We ran DFT (r2SCAN) on PtAuAg10 (space group Cm) (+0.8% uniaxial strain along [010]) and found that its computed bandgap energy is 0.0 eV.
When orthorhombic P2S2Se (space group #71) is calculated with hybrid DFT (HSE06), the computed bandgap energy is 0.0 eV.
We ran WC on tetragonal Al7PSb6 (space group #119) (+0.5% strain applied along the [100] axis) and found that its computed bandgap energy is 0.8 eV.
We ran DFT (LDA) on L21 MnCo2Sn and found that its computed bandgap energy is 0.0 eV.
We ran HSE12s on hexagonal MnCo3 (space group #187) and found that its computed bandgap energy is 0.0 eV.
When rhombohedral CdGa4P4Se (space group #160) is calculated with hybrid DFT (HSE06), the computed bandgap energy is 2.2 eV.
We ran LAK on tetragonal MgHfN2 (space group #141) and found that its computed bandgap energy is 1.5 eV.
When trigonal Nb2Sn3SSe9 (space group #156) (biaxially strained by +3% in the (0001) plane) is calculated with SG4, the computed bandgap energy is 0.0 eV.
When triclinic Sn4SeS5Te2 (space group #1) (in the unit cell of Pt4SeS5Te2) is calculated with v2-sregTM, the computed bandgap energy is 0.0 eV.
We ran hybrid DFT (HSE06) on monoclinic In4GaSb2As3 (space group #8) (biaxially strained by -0.5% in the (100) plane) and found that its computed bandgap energy is 0.2 eV.
We ran HSE06+D3 on monoclinic TiSeS4 (space group #10) (biaxially strained by -3.6% in the (100) plane) and found that its computed bandgap energy is 1.0 eV.
We ran hybrid DFT (HSE06) on LiNbO3-type zinc metagermanate (space group #161) (biaxially strained by -1.6% in the (11-20) plane) and found that its computed bandgap energy is 3.9 eV.
We ran hybrid DFT (HSE06) on rhombohedral Ni2ZnSn4 (space group #166) and found that its computed bandgap energy is 0.0 eV.
When Cd2BiSbO6 (space group R-3) (on the lattice of Zn2BiSbO6) is calculated with GW (G0W0@r2SCAN), the computed bandgap energy is 3.3 eV.
We ran PBEsol+DMFT on HfCrAu6 (space group P4/mmm) (remark: not the ground state) and found that its computed bandgap energy is 0.0 eV.
We ran SCAN0 on tetragonal AgAlGeS4 (space group #82) (-2% strain applied along the [001] axis) and found that its computed bandgap energy is 4.1 eV.
We ran DFT (r2SCAN) on orthorhombic AlWTiHf2N5 (space group #44) (+1% strain applied along the [010] axis) and found that its computed bandgap energy is 0.0 eV.
We ran DFT (LDA) on orthorhombic UFeS3 (space group #63) (+0.8% strain applied along the [001] axis) and found that its computed bandgap energy is 0.0 eV.
When monoclinic IrRh5Al8 (space group #10) is calculated with DFT (r2SCAN), the computed bandgap energy is 0.0 eV.
We ran HSE06+D3 on OCl2 (space group I41/amd) (at 0.5 GPa) and found that its computed bandgap energy is 3.1 eV.
We ran rev-vdW-DF2 on triclinic ScICl (space group #1) (Cm-type ordering) and found that its computed bandgap energy is 0.0 eV.
When Ti2IrPtNi2Al2 (space group P-4m2) is calculated with hybrid DFT (HSE06), the computed bandgap energy is 0.0 eV.
Measurements on Cu (Fm-3m) find a band gap of 0 eV (a metal, no gap). When Cu (space group I4/mmm) is calculated with DFT-PBEsol, the computed bandgap energy is 0.0 eV.
When trirutile Ta2VO6 (biaxially strained by +2% in the (001) plane) is calculated with hybrid DFT (HSE06) (remark: not the ground state), the computed bandgap energy is 1.1 eV.
When Nb2S2SeTe (space group Pm) (on the lattice of Ti2S2SeTe) is calculated with HSE12s, the computed bandgap energy is 0.0 eV.
We ran DFT-PBEsol on tetragonal Cs2NiBrCl5 (space group #107) (biaxially strained by +1.2% in the (001) plane) and found that its computed bandgap energy is 0.5 eV.
We ran DFT-PBEsol on trigonal TiV3In2C2 (space group #156) and found that its computed bandgap energy is 0.0 eV.
We ran DFT (r2SCAN) on Sr2CoGa2O6 (space group C2/m) and found that its computed bandgap energy is 0.9 eV.
When Nb3TeI7 (space group P3m1) is calculated with HSE06+D3(BJ), the computed bandgap energy is 1.2 eV.
When triclinic C9H8ClNO3 (space group #2) (under 6 GPa pressure) is calculated with rVV10 (remark: doubtful: the cell isn't fully relaxed), the computed bandgap energy is 2.5 eV.
We ran PBEsol+DMFT on hexagonal WNiP (space group #189) (-3.6% strain applied along the [0001] axis) and found that its computed bandgap energy is 0.0 eV.
When cubic aluminum monoselenide (AlSe) (space group #225) (in the unit cell of InSe) is calculated with DFT (LDA), the computed bandgap energy is 0.0 eV.